{"compound": "Sn3Pd13Ni4", "space_group": "#99", "method": "DFT-r2SCAN", "heat of formation [eV atom⁻¹]": -0.3}
{"compound": "AlRhMn4", "space_group": "#38", "method": "DFT-r2SCAN", "bulk modulus B [GPa]": 108}
{"compound": "CuAl2PN4", "space_group": "Pc", "method": "DFT-r2SCAN", "bulk modulus B [GPa]": 215}
{"compound": "Ba2O3", "space_group": "#12", "method": "DFT-r2SCAN", "density [g/cm³]": 5.77, "ΔE vs. competing phases [meV/atom]": 3, "E_coh [eV atom⁻¹]": 4.87}
{"compound": "Bi2CuO4 (copper bismuthate)", "space_group": "#139", "method": "DFT-HSE06", "largest atomic magnetic moment [Bohr magnetons]": 0.66, "saturation magnetization [T]": 0.00, "measured": "Bi2CuO4 (P4/ncc): ordered moment = 0.63 μB (for Cu, very low temperature)"}
{"compound": "HfCO4", "space_group": "P-1", "method": "r2SCAN+rVV10", "atomic volume [A^3/atom]": 12}
{"compound": "AlTi3P4", "space_group": "#164", "method": "r2SCAN+rVV10", "heat of formation [eV atom⁻¹]": -1.1}
{"compound": "Zn3NiTe5", "space_group": "P21", "method": "r2SCAN+rVV10", "heat of formation [eV atom⁻¹]": -0.4}
{"compound": "Mg9FeO10(OH)2", "space_group": "P3m1", "method": "r2SCAN+rVV10", "magnetic moment per atom [μB per atom]": 0.0}
{"compound": "Ca2C2Te", "space_group": "R-3m", "method": "DFT-r2SCAN", "atomic volume [A^3/atom]": 23}
{"compound": "InAgI2", "space_group": "#140", "method": "DFT-r2SCAN", "magnetic moment per atom [μB per atom]": 0.0}
{"compound": "PdMn2Cr", "space_group": "#225", "method": "DFT-r2SCAN", "atomic volume [A^3/atom]": 15}
{"compound": "RuGaO3", "space_group": "#12", "method": "DFT-r2SCAN", "heat of formation [eV atom⁻¹]": -1.5}
{"compound": "Ag2Al2Te3S", "space_group": "C2", "system": "(110) surface", "method": "r2SCAN+rVV10", "specific surface energy [J/m2]": 0.5}
{"compound": "Rb2TeI6 (rubidium hexaiodotellurate(IV))", "space_group": "#225", "method": "r2SCAN+rVV10", "density [g/cm³]": 4.54, "ΔE vs. competing phases [meV/atom]": 11, "E_coh [eV atom⁻¹]": 2.31}
{"compound": "Cu3VO4 (copper(I) orthovanadate)", "space_group": "#121", "system": "(110) surface", "method": "DFT-r2SCAN", "remark": "perhaps lowered by a distortion", "specific surface energy [J/m2]": 0.5}
{"compound": "Hf2SnO6", "space_group": "Pca21", "method": "r2SCAN+rVV10", "calculated energy gap [eV]": 2.9}
{"compound": "VNiTeS3", "space_group": "#10", "method": "r2SCAN+rVV10", "atomic volume [A^3/atom]": 19}
{"compound": "In4NiC2", "space_group": "#147", "method": "r2SCAN+rVV10", "calculated energy gap [eV]": 0.0}
{"compound": "BaW2O6", "space_group": "C2/m", "method": "r2SCAN+U", "atomic volume [A^3/atom]": 16}
{"compound": "Be3Zr3Si2B", "space_group": "#63", "method": "DFT-r2SCAN", "elastic shear modulus [GPa]": 134, "Young's modulus (Y) [GPa]": 312}
{"compound": "NiO (nickel monoxide)", "space_group": "#194", "system": "transition: Néel", "method": "r2SCAN+U fit to orders", "T_N^MF (total-energy mapping) [K]": 362, "Weiss temperature θ from a fit to spin-configuration energies [K]": -319, "spin-wave bandwidth (total-energy mapping method) [meV]": 101, "magnon velocity from energy mapping [km/s]": 30.5, "measured": "NiO (Fm-3m): Curie-Weiss temperature = -1310 K, highest magnon energy = 117 meV (roughly, at 78 K, by inelastic neutron scattering, on a crystal with four domains)"}
{"compound": "Ta2MoFe6", "space_group": "R-3m", "system": "double counting: fixed, bands: pbesol, kelvin: 600", "method": "PBEsol+DMFT at 600 K with a fixed double counting", "magnetic-ion PDOS normalized to the total DOS at the poorer DMFT gap edge (0 when the gap is absent or determined by a wide band) [%]": 0.00}
{"compound": "Ag2PtZrO5", "space_group": "C2/m", "method": "DFT-r2SCAN", "calculated min. direct gap [eV]": 0.57}